MgZnSn$_2$O$_6$ (space group R3, No. 146), +3% biaxial strain in the (11-20) plane / DFT-PBE / unit-cell parameter c: 14.74 Å / ρ$_{calc}$: 5.727 g/cm3 / average nearest-neighbor distance ⟨d$_{NN}$⟩: 2.061 Å / shortest Zn nearest-neighbour distance: 2.037 Å / longest Zn–neighbour distance in the first coordination sphere: 2.101 Å / ε$_{zz}$ (z normal to the (11$\bar{2}$0) plane): -2.172 %
chalcopyrite silver aluminum telluride, -1.5% uniaxial strain along [100] / DFT (LDA) / unit-cell parameter c: 12.12 Å / ρ$_{calc}$: 5.607 g/cm3 / average nearest-neighbor distance ⟨d$_{NN}$⟩: 2.634 Å / shortest Ag nearest-neighbour distance: 2.706 Å / longest Ag–neighbour distance in the first coordination sphere: 2.707 Å / mean transverse strain ε$_{trans}$: 0.609 %; vs experiment: unstrained AgAlTe2 (chalcopyrite, I-42d): a = 6.309, c = 11.85 Å (298 K)
Ag$_2$ZnSiSe$_4$ (space group I$\bar{4}$, No. 82), +2% uniaxial strain along [100] / DFT-PBE / unit-cell parameter c: 10.93 Å / ρ$_{calc}$: 5.197 g/cm3 / average nearest-neighbor distance ⟨d$_{NN}$⟩: 2.433 Å / shortest Ag nearest-neighbour distance: 2.655 Å / longest Ag–neighbour distance in the first coordination sphere: 2.709 Å / mean transverse strain ε$_{trans}$: -0.804 %
NaIO$_2$Br$_2$ (space group Cmcm, No. 63) / DFT-PBEsol (remark: doubtful) / unit-cell parameter c: 8.925 Å
RhHgPb$_4$ (space group I422, No. 97), +1.5% uniaxial strain along [100] / DFT-r2SCAN / unit-cell parameter c: 5.715 Å / ρ$_{calc}$: 12.26 g/cm3 / average nearest-neighbor distance ⟨d$_{NN}$⟩: 3.009 Å / shortest Rh nearest-neighbour distance: 2.858 Å / longest Rh–neighbour distance in the first coordination sphere: 3.130 Å / mean transverse strain ε$_{trans}$: -0.543 %
HfZrSi2O8 (space group I-4m2), -2.4% uniaxial strain along [100] / DFT-PBE / unit-cell parameter c: 6.066 Å / ρ$_{calc}$: 5.753 g/cm3 / average nearest-neighbor distance ⟨d$_{NN}$⟩: 1.711 Å / shortest Zr nearest-neighbour distance: 2.091 Å / longest Zr–neighbour distance in the first coordination sphere: 2.315 Å / mean transverse strain ε$_{trans}$: 0.462 %
body-centered tetragonal tin (space group I4/mmm, No. 139), -3.6% uniaxial strain along [100] / DFT-r2SCAN / unit-cell parameter c: 3.449 Å / ρ$_{calc}$: 7.337 g/cm3 / average nearest-neighbor distance ⟨d$_{NN}$⟩: 3.283 Å / shortest Sn nearest-neighbour distance: 3.283 Å / longest Sn–neighbour distance in the first coordination sphere: 3.449 Å / mean transverse strain ε$_{trans}$: 1.439 %; vs experiment: unstrained Sn (I4/mmm): a = 3.182, c = 5.831 Å (diffraction); unstrained Sn (β, white, I41/amd): density 7298 kg/m³ (298 K)
HgZnSiSe$_2$S$_2$ (space group P$\bar{4}$, No. 81), +1.5% biaxial strain in the (110) plane / DFT-PBEsol / unit-cell parameter c: 11.50 Å / ρ$_{calc}$: 5.258 g/cm3 / average nearest-neighbor distance ⟨d$_{NN}$⟩: 2.299 Å / shortest Se nearest-neighbour distance: 2.296 Å / longest Se–neighbour distance in the first coordination sphere: 2.653 Å / ε$_{zz}$ (z normal to the (110) plane): -0.679 %
MgZnZr2O6 (space group R3) / DFT-PBE (remark: doubtful) / unit-cell parameter c: 14.47 Å
CaPbTi2O6 (space group Amm2) / DFT-PBE (remark: doubtful) / unit-cell parameter c: 9.263 Å
CoTa2O6 (space group P42/mnm), -0.75% uniaxial strain along [100] / DFT-PBEsol / unit-cell parameter c: 9.016 Å / ρ$_{calc}$: 8.453 g/cm3 / average nearest-neighbor distance ⟨d$_{NN}$⟩: 1.990 Å / shortest O nearest-neighbour distance: 1.972 Å / longest O–neighbour distance in the first coordination sphere: 2.077 Å / mean transverse strain ε$_{trans}$: 0.285 %; vs experiment: unstrained CoTa2O6 (P42/mnm): a = 4.736, c = 9.173 Å (powder X-ray diffraction at room temperature)
PbBe$_3$O$_4$ (space group P$\bar{6}$2c, No. 190) / DFT-PBE (remark: doubtful) / unit-cell parameter c: 9.118 Å
double perovskite La$_2$CrFeO$_6$ (space group R$\bar{3}$, No. 148), +3% uniaxial strain along [1-100] / DFT-PBEsol / unit-cell parameter c: 13.18 Å / ρ$_{calc}$: 6.828 g/cm3 / average nearest-neighbor distance ⟨d$_{NN}$⟩: 2.037 Å / shortest Cr nearest-neighbour distance: 1.927 Å / longest Cr–neighbour distance in the first coordination sphere: 1.951 Å / mean transverse strain ε$_{trans}$: -0.947 %
HfGeTi$_2$O$_8$ (space group Pmm2, No. 25) / DFT-r2SCAN (remark: doubtful) / unit-cell parameter c: 11.94 Å
β-lithium sulfate, -2.25% uniaxial strain along [010] / DFT-r2SCAN (remark: doubtful) / unit-cell parameter c: 8.280 Å / mean transverse strain ε$_{trans}$: 0.769 %; vs experiment: Li2SO4 (P21/c): c = 8.239 Å (diffraction, on the paper's own axes)
HfZrN2 (space group P4/mmm), +3% biaxial strain in the (100) plane / DFT-PBEsol / unit-cell parameter c: 4.661 Å / ρ$_{calc}$: 10.27 g/cm3 / average nearest-neighbor distance ⟨d$_{NN}$⟩: 2.274 Å / shortest N nearest-neighbour distance: 2.274 Å / longest N–neighbour distance in the first coordination sphere: 2.331 Å / ε$_{zz}$ (z normal to the (100) plane): -1.889 %
Li$_2$BiNbO$_6$ (space group R3, No. 146), -2% biaxial strain in the (10-10) plane / DFT-PBE / unit-cell parameter c: 13.89 Å / ρ$_{calc}$: 6.159 g/cm3 / average nearest-neighbor distance ⟨d$_{NN}$⟩: 1.965 Å / shortest Li nearest-neighbour distance: 1.948 Å / longest Li–neighbour distance in the first coordination sphere: 2.268 Å / ε$_{zz}$ (z normal to the (10$\bar{1}$0) plane): 1.342 %
NbOsO$_4$ (space group Cmmm, No. 65) / DFT-r2SCAN (remark: doubtful) / unit-cell parameter c: 2.886 Å
Nb$_4$TiN$_5$ (space group I4/mmm, No. 139), +1% biaxial strain in the (100) plane / DFT-r2SCAN / unit-cell parameter c: 22.38 Å / ρ$_{calc}$: 7.644 g/cm3 / average nearest-neighbor distance ⟨d$_{NN}$⟩: 2.156 Å / shortest N nearest-neighbour distance: 2.062 Å / longest N–neighbour distance in the first coordination sphere: 2.307 Å / ε$_{zz}$ (z normal to the (100) plane): -0.797 %
SmZnSi (space group P4/nmm, No. 129), -4.5% uniaxial strain along [100] / DFT-PBE / unit-cell parameter c: 7.220 Å / ρ$_{calc}$: 6.574 g/cm3 / average nearest-neighbor distance ⟨d$_{NN}$⟩: 2.718 Å / shortest Si nearest-neighbour distance: 2.554 Å / longest Si–neighbour distance in the first coordination sphere: 2.632 Å / mean transverse strain ε$_{trans}$: 1.130 %
ordered Nb$_{0.25}$Ta$_{0.75}$Si (space group Pmmm, No. 47), at 5 GPa / DFT-r2SCAN (remark: doubtful) / unit-cell parameter c: 9.320 Å / longest Ta–neighbour distance in the first coordination sphere: 3.148 Å
Ba2TiNbO6 (space group P4/mmm) / DFT-PBEsol (remark: doubtful) / unit-cell parameter c: 8.040 Å
HfZrGe$_2$O$_8$ (space group I$\bar{4}$, No. 82), +1% biaxial strain in the (100) plane / DFT-PBE / unit-cell parameter c: 10.76 Å / ρ$_{calc}$: 6.932 g/cm3 / average nearest-neighbor distance ⟨d$_{NN}$⟩: 1.864 Å / shortest Ge nearest-neighbour distance: 1.806 Å / longest Ge–neighbour distance in the first coordination sphere: 1.811 Å / ε$_{zz}$ (z normal to the (100) plane): -0.779 %
alpha-sodium aluminate, +1% uniaxial strain along [1-100] / DFT-PBE / unit-cell parameter c: 16.06 Å / ρ$_{calc}$: 3.466 g/cm3 / average nearest-neighbor distance ⟨d$_{NN}$⟩: 2.056 Å / shortest Al nearest-neighbour distance: 1.953 Å / longest Al–neighbour distance in the first coordination sphere: 1.973 Å / mean transverse strain ε$_{trans}$: -0.189 %; vs experiment: NaAlO2 (α-NaFeO2 type, R-3m): a = 2.868, c = 15.88 Å (high-pressure form, synthesised at 110 kbar and 900 C), density 3.61 g/cm³ (high-pressure form, synthesised at 110 kbar and 900 C)
BaMgAsF (space group P4/nmm, No. 129) / DFT-r2SCAN (remark: doubtful) / unit-cell parameter c: 9.596 Å; vs experiment: a = 4.386, c = 9.592 Å (LaOAgS-type (1111) tetragonal, 293 K, powder XRD)
Lu2AsPO8 (space group I-4m2), +1.6% biaxial strain in the (100) plane / DFT-PBEsol / unit-cell parameter c: 6.151 Å / ρ$_{calc}$: 6.681 g/cm3 / average nearest-neighbor distance ⟨d$_{NN}$⟩: 1.730 Å / shortest Lu nearest-neighbour distance: 2.172 Å / longest Lu–neighbour distance in the first coordination sphere: 2.421 Å / ε$_{zz}$ (z normal to the (100) plane): -0.819 %
RhPtCu$_6$ (space group P$\bar{6}$m2, No. 187), +2% biaxial strain in the (10-10) plane / DFT-PBE / unit-cell parameter c: 4.359 Å / ρ$_{calc}$: 10.78 g/cm3 / average nearest-neighbor distance ⟨d$_{NN}$⟩: 2.592 Å / shortest Cu nearest-neighbour distance: 2.587 Å / longest Cu–neighbour distance in the first coordination sphere: 2.797 Å / ε$_{zz}$ (z normal to the (10$\bar{1}$0) plane): -2.455 %
HfZrCN (space group R3m), -1.2% biaxial strain in the (10-10) plane / DFT-PBEsol / unit-cell parameter c: 15.70 Å / ρ$_{calc}$: 10.37 g/cm3 / average nearest-neighbor distance ⟨d$_{NN}$⟩: 2.264 Å / shortest N nearest-neighbour distance: 2.260 Å / longest N–neighbour distance in the first coordination sphere: 2.316 Å / ε$_{zz}$ (z normal to the (10$\bar{1}$0) plane): 0.691 %
TiMo$_5$ (space group P4/mmm, No. 123), +2% uniaxial strain along [100] / DFT-PBE / unit-cell parameter c: 9.465 Å / ρ$_{calc}$: 9.152 g/cm3 / average nearest-neighbor distance ⟨d$_{NN}$⟩: 2.735 Å / shortest Mo nearest-neighbour distance: 2.722 Å / longest Mo–neighbour distance in the first coordination sphere: 2.768 Å / mean transverse strain ε$_{trans}$: -0.550 %
Fe$_3$Ni$_2$ (space group P4/mmm, No. 123), -0.75% biaxial strain in the (100) plane / DFT-PBE / unit-cell parameter c: 18.11 Å / ρ$_{calc}$: 8.386 g/cm3 / average nearest-neighbor distance ⟨d$_{NN}$⟩: 2.482 Å / shortest Ni nearest-neighbour distance: 2.482 Å / longest Ni–neighbour distance in the first coordination sphere: 2.511 Å / ε$_{zz}$ (z normal to the (100) plane): 0.403 %
Mo$_6$Al$_7$ (space group R$\bar{3}$m, No. 166), +0.8% uniaxial strain along [11-20] / DFT-PBEsol / unit-cell parameter c: 26.26 Å / ρ$_{calc}$: 6.631 g/cm3 / average nearest-neighbor distance ⟨d$_{NN}$⟩: 2.534 Å / shortest Al nearest-neighbour distance: 2.472 Å / longest Al–neighbour distance in the first coordination sphere: 2.982 Å / mean transverse strain ε$_{trans}$: -0.177 %
MnFePt$_6$ (space group P4/mmm, No. 123), -1.6% biaxial strain in the (100) plane / DFT-PBEsol / unit-cell parameter c: 7.612 Å / ρ$_{calc}$: 18.69 g/cm3 / average nearest-neighbor distance ⟨d$_{NN}$⟩: 2.683 Å / shortest Pt nearest-neighbour distance: 2.674 Å / longest Pt–neighbour distance in the first coordination sphere: 2.752 Å / ε$_{zz}$ (z normal to the (100) plane): 1.793 %